{"formula": "Ga2AlAs2Sb", "sg": "I-4m2, no. 119", "xc": "r²SCAN", "average electron effective mass [m_0]": 0.07}
{"formula": "TaRuCN", "sg": "P3m1, no. 156", "xc": "WC", "N(E) within ~0.2 eV of EF [states/eV per atom]": 0.354, "average band velocity magnitude at EF [10⁵ m/s]": 5.795}
{"formula": "Zn2STe", "sg": "R3m", "case": "+1.5% biaxial strain in the (0001) plane", "xc": "PBEsol on HSE06 bands with spin–orbit coupling", "one-third of the trace of the electron mobility tensor at room temperature [cm²/Vs]": 443.8, "electron mobility μn (avg. in strained plane, T = 300 K) [cm²/Vs]": 431.2, "electron mobility perpendicular to the strained plane at room temperature [cm²/Vs]": 468.9, "Tr(μh)/3 at room temperature [cm²/Vs]": 166.5, "μh (strain-plane average, 300 K) [cm²/Vs]": 230.3, "out-of-plane hole mobility at room temperature (normal to the strain plane) [cm²/Vs]": 38.86}
{"formula": "CaMg2Sb2", "sg": "P-3m1", "xc": "GGA-PBEsol", "mh* (harmonic average over directions) [m_0]": 0.207}
{"formula": "LiGa2", "sg": "Fm-3m, no. 225", "xc": "r²SCAN", "K0 [GPa]": 42}
{"formula": "SrMg2N2", "sg": "P-3m1, no. 164", "case": "(0001) in-plane biaxial strain of +1.6%", "xc": "r²SCAN", "mh* (harmonic average over directions) [m_0]": 0.487, "E_strain [meV atom⁻¹]": 4.837, "direction-averaged in-plane stress σip (positive for tension) [GPa]": 3.414}
{"formula": "Ag3Pt", "sg": "Pm-3m, no. 221", "xc": "GGA-PBEsol", "N(E) within ~0.4 eV of EF [states/eV per atom]": 0.306, "Hill-averaged Young's modulus [GPa]": 118.8, "highest Gamma-point phonon wavenumber of the calculated cell [cm^-1]": 187.6, "mixing energy relative to Pt and Ag in the Fm-3m structure [meV atom⁻¹]": 15.89}
{"formula": "hexagonal close-packed lithium metal", "xc": "GGA-PBEsol", "volume [A^3/atom]": 20.1, "observed": "volume = 21.34 Å³/atom (78 K, diffraction)"}
{"formula": "β-LiAl", "sg": "Fd-3m", "xc": "PET-OMAD-S (machine-learned potential)", "K0 [GPa]": 47}
{"formula": "NiRu2Ga3", "sg": "P-3m1, no. 164", "xc": "GGA-PBEsol", "E_f [eV atom⁻¹]": -0.38}
{"formula": "layered LiRhO2", "sg": "R-3m", "case": "-3% biaxial strain in the (0001) plane", "xc": "GGA-PBEsol", "polycrystalline transverse sound velocity [km/s]": 2.870, "Debye temperature (elastic) [K]": 460.4}
{"formula": "diamond-cubic Ge", "sg": "Fd-3m", "xc": "GGA-PBE", "N(E) within ~0.4 eV of EF [states/eV per atom]": 0.047, "arithmetic mean of the Voigt and Reuss shear moduli [GPa]": 43.11, "Hill-averaged Young's modulus [GPa]": 104.0, "elastic stiffness coefficient c11 [GPa]": 102.2, "elastic stiffness coefficient c12 [GPa]": 37.26, "elastic stiffness coefficient c44 [GPa]": 52.14, "observed": "shear modulus = 52 GPa (300 K), Young's modulus = 133 GPa (polycrystal, 298 K), C11 = 128.35 GPa (single crystal, 298 K), C12 = 48 GPa (cubic, single crystal, 298 K), C44 = 68.3 GPa (single crystal, 300 K)"}